At the r²SCAN+U level, ZrCoAs2O6 (No. 122) shows a net magnetic moment μ of 0.00 μB per atom.
At the HSE06 level, Na2KBrF2 (No. 123) shows a calculated VBM–CBM gap of 5.78 eV.
At the GGA-PBE level, ScLaSb (No. 139) shows a mass density of 5.87 g/cm^3, an energy above the lowest-energy combination of other phases of -24 meV per atom, an E_coh per atom of 4.57 eV per atom and a density of states at the Fermi energy of 1.32 per eV per atom.
According to r²SCANh, CdMg5S6 (No. 8) has an atomic volume of 23.0 Å^3/atom.
According to GGA-PBE, Rh3EuB2 (No. 191) has a net magnetic moment μ of 1.15 μB per atom. As measured, Rh3EuB2 (phase not stated) has a saturation moment per atom of 0.0933 μB (ground state).
At the r²SCAN level, ScCu3P2 (P-3m1) shows an atomic volume of 13.9 Å^3/atom.
At the GGA-PBEsol level, Li2Si2O5 (lithium disilicate) (No. 37) shows a net magnetic moment μ of 0.00 μB per atom.
According to r²SCAN, Zr2AsPSe2 (No. 115) has a formation energy of -1.23 eV per atom.
According to r²SCAN, Li7N2Cl (Cmcm) has a calculated direct band gap of 1.73 eV.
At the r²SCAN level, wurtz-kesterite ZnLi2GeSe4 shows a mass density of 4.14 g/cm^3, an energy above the lowest-energy combination of other phases of -19 meV per atom and an E_coh per atom of 3.24 eV per atom. Experimentally, it has a density of 4.193 g/cm³ (monoclinic, calculated from X-ray cell).
According to r²SCAN+U+rVV10, VNbRb2Br6 (No. 187) has a mass density of 4.41 g/cm^3.
According to rev-vdW-DF2, As2TeSe2 (No. 5) has a net magnetic moment μ of 0.00 μB per atom.
At the r²SCAN level, Bi2MnTm6 (No. 189) shows a bulk elastic modulus of 59 GPa.
According to r²SCAN, Pd2MnV (No. 139) has a net magnetic moment μ of 0.00 μB per atom.
At the r²SCAN level, TiNbS2 (Pmm2) (no spin) shows a mass density of 5.59 g/cm^3, an E_coh per atom of 5.63 eV per atom and a density of states at the Fermi energy of 0.56 per eV per atom.
At the r²SCAN+rVV10 level, CrBe2O4H (No. 164) shows a calculated direct band gap of 3.24 eV.
According to GGA-PBE, PaScRa2O6 (No. 225) has an atomic volume of 16.4 Å^3/atom.
At the r²SCAN+U level, Na2FeF6 (P42/mnm) shows an atomic volume of 13.2 Å^3/atom.
According to r²SCAN+rVV10, MgSiTe3 (C2/m) has an atomic volume of 34.8 Å^3/atom.
At the r²SCAN level, KSnSb (P63mc) shows an atomic volume of 36.8 Å^3/atom. Experimentally, it has a volume of 35.89 Å³/atom (diffraction).
At the r²SCAN level, Ce2ScB6C3 (P6/mmm) shows a net magnetic moment μ of 0.00 μB per atom.
According to r²SCAN+rVV10, CsGeBr3 (cesium germanium bromide) (No. 31) has a net magnetic moment μ of 0.00 μB per atom.
According to GGA-PBE, Al3C2N3 (No. 160) has an atomic volume of 9.5 Å^3/atom.
At the HSE06 level, TaCl4 (C2/m) shows a calculated direct band gap of 2.15 eV and a calculated SOC-corrected band gap of 2.10 eV.